{"formula": "Pb₃ZrTi₂O₉", "sg": "No. 99", "case": "(001) biaxial strain, ε = +1.5%", "xc": "PBEsol", "volume [Å³/atom]": 13.2}
{"formula": "In₂NSb", "sg": "No. 115", "xc": "PET-OMAD-S (machine-learned potential)", "volume [Å³/atom]": 23.6}
{"formula": "ThSb₂", "sg": "No. 129", "xc": "PBEsol", "bulk modulus [GPa]": 81}
{"formula": "PdPtSeTe", "sg": "No. 25", "xc": "PBEsol", "remark": "doubtful", "density of states within about 0.2 eV of the Fermi level [states/eV per atom]": 0.187}
{"formula": "CoPtPdNi", "sg": "No. 65", "case": "uniaxial strain ∥ [001]: +0.5%", "xc": "EAM (force field)", "volume [Å³/atom]": 12.9}
{"formula": "ordered In₀.₅Ga₁.₅O₃", "sg": "No. 8", "case": "uniaxial strain ∥ [001]: +0.8%", "xc": "HSE06@PBE", "calculated band gap [eV]": 3.26, "experimental value": "In0.5Ga1.5O3 (alloy): band gap 4.55 eV (PLD film)"}
{"formula": "ordered W₀.₅Mo₀.₅O₃", "sg": "No. 38", "case": "at 3 GPa", "xc": "PBE", "remark": "without LO-TO splitting", "highest zone-center phonon [cm-1]": 963}
{"formula": "Li₂NiIn", "sg": "No. 216", "xc": "PW91", "formation energy [eV/atom]": -0.18}
{"formula": "Ge₂Sc₂STe₄", "sg": "No. 8", "xc": "LDA", "formation energy [eV/atom]": -0.80}
{"formula": "hexagonal GdCu₅", "case": "(0001) biaxial strain, ε = +2%", "xc": "MACE-MPA-0 (machine-learned potential)", "volume [Å³/atom]": 15.7, "experimental value": "unstrained GdCu5 (P6/mmm): volume 14.93 Å³/atom (diffraction)"}
{"formula": "TiO2", "sg": "P42/nmc", "xc": "r²SCANh", "calculated band gap [eV]": 3.68, "experimental value": "TiO2 (anatase, I41/amd): band gap 3.14 eV (powder, single-beam photoacoustic spectroscopy)"}
{"formula": "ordered Mg₀.₂₅Cd₀.₇₅Se", "sg": "No. 38", "xc": "revPBE", "volume [Å³/atom]": 30.0}
{"formula": "Ag₂InGaS₄", "sg": "No. 82", "case": "+3.6% shear, axes [001] and [100]", "xc": "PBE", "electron effective mass [m_e]": 0.11}
{"formula": "MgZnSiO₄", "sg": "No. 24", "case": "+1.5% [010] uniaxial strain, lateral dimensions fixed", "xc": "PBEsol", "energy relative to the unstrained cell [meV/atom]": 0.672, "uniaxial stress, positive in tension [GPa]": 1.729}
{"formula": "KEuPd₅Zn₅", "sg": "No. 35", "xc": "revPBE+U", "largest spin moment on one atom [μB]": 6.929}
{"formula": "Hf₂NbTi₂C₅", "sg": "No. 44", "case": "(001) biaxial strain, ε = +1%", "xc": "PBEsol", "calculated band gap [eV]": 0.00}
{"formula": "ordered Nb₀.₂₅Ta₀.₇₅", "sg": "No. 123", "xc": "SevenNet-0 (machine-learned potential)", "shear modulus (Hill average) [GPa]": 10.56, "Young's modulus (Hill average) [GPa]": 31.11, "elastic constant C11 [GPa]": 203.8, "elastic constant C12 [GPa]": 193.3, "elastic constant C13 [GPa]": 176.8, "elastic constant C33 [GPa]": 223.7}
{"formula": "In₂GaBi₃", "sg": "No. 21", "case": "(100) biaxial strain, ε = -0.8%", "xc": "PBE+D3(BJ)", "density of states within about 0.4 eV of the Fermi level [states/eV per atom]": 0.365}
{"formula": "Nb₅MoN₆", "sg": "No. 187", "xc": "LDA", "density of states within about 0.4 eV of the Fermi level [states/eV per atom]": 0.287}
{"formula": "Rb₂SnO₂", "sg": "No. 19", "case": "(001) biaxial strain, ε = -1%", "xc": "PBE", "energy relative to the unstrained cell [meV/atom]": 0.747, "mean in-plane stress, positive in tension [GPa]": -0.455}
{"formula": "Fe₂Cu₂InAl", "sg": "No. 187", "case": "at 10 GPa", "xc": "WC", "density of states at the Fermi level [states/eV per atom]": 0.971, "spin polarisation near the Fermi level [%]": -63.66, "largest spin moment on one atom [μB]": 2.068}
{"formula": "ZrSiO₄", "sg": "No. 113", "xc": "PBE", "volume [Å³/atom]": 10.4, "experimental value": "ZrSiO4 (I41/amd): volume 10.90 Å³/atom (diffraction)"}
{"formula": "WC-type NbN", "xc": "PBE", "lowest optical phonon at the zone centre (negative if imaginary) [cm⁻¹]": 514.4}
{"formula": "TiC₂", "sg": "No. 191", "case": "constrained to the TiB₂ lattice", "xc": "SCAN", "density of states within about 0.2 eV of the Fermi level [states/eV per atom]": 0.396, "mean Fermi velocity [10⁵ m/s]": 6.617}
{"formula": "HfWN₂", "sg": "No. 187", "xc": "vdW-DF-cx", "remark": "without LO-TO splitting", "highest zone-center phonon [cm-1]": 580}
{"formula": "NaTlV₂O₆", "sg": "No. 15", "xc": "r2SCAN", "largest spin moment on one atom [μB]": 0.000}
{"formula": "ordered Hf₀.₅Ti₀.₅Ge", "sg": "No. 51", "case": "+3% (001) biaxial strain, out-of-plane dimension fixed", "xc": "PBEsol", "remark": "doubtful", "energy relative to the unstrained cell [meV/atom]": 29.21}
{"formula": "ordered Hg₀.₂Zn₀.₈Te", "sg": "No. 82", "xc": "r2SCAN", "lattice constant a [Å]": 9.795, "lattice constant c [Å]": 6.208, "density [g/cm³]": 6.135, "mean distance to the nearest neighbour [Å]": 2.666}
{"formula": "SrCaTa₂O₆", "sg": "No. 121", "case": "+3% (110) biaxial strain, out-of-plane dimension fixed", "xc": "MACE-MPA-0 (machine-learned potential)", "energy relative to the unstrained cell [meV/atom]": 30.19, "mean in-plane stress, positive in tension [GPa]": 11.35}
{"formula": "ordered Hg₀.₅Zn₀.₅Se", "sg": "No. 156", "case": "(0001) biaxial strain, ε = +0.8%", "xc": "Stillinger-Weber (force field)", "energy relative to the unstrained cell [meV/atom]": 1.147, "mean in-plane stress, positive in tension [GPa]": 0.894}
{"formula": "InNbO₄", "sg": "No. 115", "xc": "PBEsol", "hole mass (harmonic mean over directions) [m_e]": 1.555}
{"formula": "Ga₂AlP₃", "sg": "No. 8", "xc": "PBEsol", "volume [Å³/atom]": 20.2}